Computed values

## Sc4Ru3Ga [R-3m]
r²SCAN results
formation energy from the elements: -0.65 eV atom⁻¹

## beta-iron monoboride
r²SCAN results
formation energy from the elements: -0.25 eV atom⁻¹
experimental value: formation enthalpy -71.2 kJ/mol, or -0.369 eV/atom (orthorhombic)

## orthorhombic TlCuThSe3 [Cmcm]
r²SCAN results
formation energy from the elements: -1.24 eV atom⁻¹

## orthorhombic HfTe5 (hafnium pentatelluride) [Cmcm]
r2SCAN+D4 results
formation energy from the elements: -0.51 eV atom⁻¹

## Ca5Al6O14 [Cmc21]
r²SCAN results
formation energy from the elements: -3.31 eV atom⁻¹

## tetragonal ReAlSi [I4mm]
r²SCAN results
formation energy from the elements: -0.51 eV atom⁻¹

## tetragonal NaInS2 [I-42d]
r2SCAN+rVV10 results
formation energy from the elements: -1.05 eV atom⁻¹

## Nb5Ga3 [I4/mcm]
revTPSS results
formation energy from the elements: -0.42 eV atom⁻¹
experimental value: formation enthalpy -212 kJ/mol, or -0.2747 eV/atom (powder, high-temperature direct synthesis calorimetry)

## B2 ScPt [Pm-3m]
r²SCAN results
formation energy from the elements: -1.32 eV atom⁻¹
experimental value: formation enthalpy -209.6 kJ/mol

## Ni2InGe [Pmmn]
r²SCAN results
formation energy from the elements: -0.19 eV atom⁻¹

## CrMoF6 [R-3]
r2SCAN+U results
formation energy from the elements: -2.92 eV atom⁻¹

## orthorhombic Y3CTe [Cmcm]
r²SCAN results
formation energy from the elements: -0.91 eV atom⁻¹

## Nd4Hg3 [R-3]
r²SCAN results
formation energy from the elements: -0.46 eV atom⁻¹

## tetragonal Ag2BeSiS4 [I-4]
r²SCAN results
formation energy from the elements: -0.66 eV atom⁻¹

## BaZn7O8 [P3m1]
HSE06 results
formation energy from the elements: -1.58 eV atom⁻¹

## Nd2(CN2)NCl [Cmmm]
r2SCAN+rVV10 results
formation energy from the elements: -1.57 eV atom⁻¹

## orthorhombic ScCuIn2 [Cmcm]
r2SCAN+rVV10 results
formation energy from the elements: -0.34 eV atom⁻¹

## tetragonal KRuAs [P4/nmm]
rev-vdW-DF2 results
formation energy from the elements: -0.35 eV atom⁻¹

## V3Sb [Pm-3m]
r²SCAN results
formation energy from the elements: -0.15 eV atom⁻¹

## triclinic Na2Se2O7 [P-1]
r²SCAN results
formation energy from the elements: -1.16 eV atom⁻¹
experimental value: Na2Se2O7 (phase not stated): formation enthalpy -1327.1 kJ/mol (single crystal, 298.15 K, from reaction with lead nitrate solution, solution calorimetry)

## trigonal Sc2C (discandium carbide) [P-3m1]
LDA results
formation energy from the elements: -0.47 eV atom⁻¹

## monoclinic Tc5Si [C2/m]
r²SCAN results
formation energy from the elements: -0.18 eV atom⁻¹

## triclinic Ti13Ni2 [P-1]
r2SCAN+rVV10 results
formation energy from the elements: -0.07 eV atom⁻¹

## Mg3Pt5 [Cmmm]
r²SCAN results
formation energy from the elements: -0.77 eV atom⁻¹

## monoclinic GeSb2O5 [C2/c]
HSE06 results
formation energy from the elements: -1.40 eV atom⁻¹

## tetragonal ordered Mg0.2Zn0.8Se [I-4]
HSE06 results
formation energy from the elements: -0.98 eV atom⁻¹

## rhombohedral MnPdF6 [R-3]
r²SCAN results
formation energy from the elements: -2.22 eV atom⁻¹

## monoclinic BaW2O6 [C2/m]
r2SCAN+U results
formation energy from the elements: -2.47 eV atom⁻¹

## In3AlP4 [P-43m]
r2SCAN+rVV10 results
formation energy from the elements: -0.44 eV atom⁻¹

## RhSnTe [P21/c]
r2SCAN+rVV10 results
formation energy from the elements: -0.55 eV atom⁻¹

## orthorhombic AuAsS [Pca21]
r2SCAN+rVV10 results
formation energy from the elements: -0.10 eV atom⁻¹

## rhombohedral Li3Cd2In3 [R3m]
r2SCAN+rVV10 results
formation energy from the elements: -0.23 eV atom⁻¹